Computed values

formula	space group	case	theory	remark	result	lab value
ZrHf2GeO8	No. 25	-	SevenNet-0 (machine-learned potential)	-	cell volume per atom 11 Å3/atom	-
AlB3N3P	No. 8	-	DFT (PBE)	-	calculated minimum direct band gap 0.980 eV	-
Zn3Mg2S5	No. 160	-	AM05	-	calculated energy band gap 2.5 eV	-
GaIn2YO6	No. 146	under uniaxial strain of +2% in the [1-100] direction	DFT (PBE)	-	E_strain 2.490 meV per atom; uniaxial normal stress (compression negative) 3.122 GPa	-
Mo2WNb2	No. 12	-	PET-MAD-S 1.6 (machine-learned potential)	-	cell volume per atom 17 Å3/atom	-
BaFe4O6	C2/m	-	PBE+U	-	magnetic moment per atom 0.0 Bohr magnetons per atom	-
PtRu5NbTa	No. 25	(001) in-plane biaxial strain of -3%, no out-of-plane cell relaxation	DFT (PBE)	-	⟨dNN⟩ 2.681 angstrom; minimum distance from Ru to its nearest neighbors 2.681 angstrom; largest Ru–ligand distance in the first coordination shell 2.746 angstrom	-
As2Se3	-	sheet	DFT (PBEsol)	-	formation energy 0.0 eV atom⁻¹	-
Ni3Sb	P63/mmc	-	r2SCAN meta-GGA	-	cell volume per atom 13 Å3/atom	Ni3Sb (Pmmn): volume 13.02 Å³/atom (diffraction)
Ba2ZrSnO6	P4/mmm	at 8 GPa, started as P4/mmm	rigid-ion Morse (force field)	-	cell volume per atom 14 Å3/atom	-
B6N5P	No. 146	-	PET-OMat-S (machine-learned potential)	without LO-TO splitting	highest optical phonon frequency at Γ 1092 cm^-1	-
tetragonal perovskite TiPbO3	-	biaxial ε∥ = -1%, (001) plane	DFT (PBEsol)	without LO-TO splitting	highest optical phonon frequency at Γ 691 cm^-1	unstrained TiPbO3 (tetragonal perovskite, P4mm): highest zone-centre phonon 626.8 cm⁻¹ (ceramic, 300 K, unpolarised Raman)
Ge4P2BrCl	-	sheet, +3% uniaxial strain in its plane, at right angles to a shortest lattice vector	DFT (PBEsol)	doubtful	hole effective mass mh* harmonically averaged over directions 2.385 m_e	-
VTa3Se10	No. 38	at 1 GPa	r2SCAN meta-GGA	-	calculated minimum direct band gap 0.381 eV	-
Co2EuSi2	No. 139	-	LDA (VWN)	-	largest single-site spin moment (m_max) 6.534 μ_B	-
Hf3ZrS8	Amm2	-	SCAN	-	hole effective mass mh* harmonically averaged over directions 0.396 m_e	-